Simulation summary

According to r²SCAN, YbNiGa (space group Pnma, #62) has a formation energy per atom of -0.6 eV atom⁻¹.
According to r2SCAN+rVV10, Ti(HPO3)2 (space group P-3m1, #164) has a formation energy per atom of -2.2 eV atom⁻¹.
According to r²SCAN, Ca2Pt (space group P-62m, #189) has a formation energy per atom of -0.8 eV atom⁻¹.
According to r²SCAN, Cs3Mg(PH2)2(PO4) (space group P-1, #2) has a formation energy per atom of -1.5 eV atom⁻¹.
At the r²SCAN level, Ac4Rh6Pd7 (space group Im-3m, #229) shows a formation energy per atom of -0.5 eV atom⁻¹.
According to r²SCAN, Pb2LaF7 (space group I4/m, #87) (without spin polarization) has a formation energy per atom of -3.3 eV atom⁻¹.
According to r2SCAN+rVV10, ordered K0.5Li0.5O (space group Cmme, #67) has a formation energy per atom of -1.4 eV atom⁻¹.
According to r2SCAN+D4, cadmium dichloride (CdCl2) (space group Pnnm, #58) has a formation energy per atom of -1.4 eV atom⁻¹. In the lab, CdCl2 (R-3m) shows a formation enthalpy of -391 kJ/mol (298 K, thermochemical tables).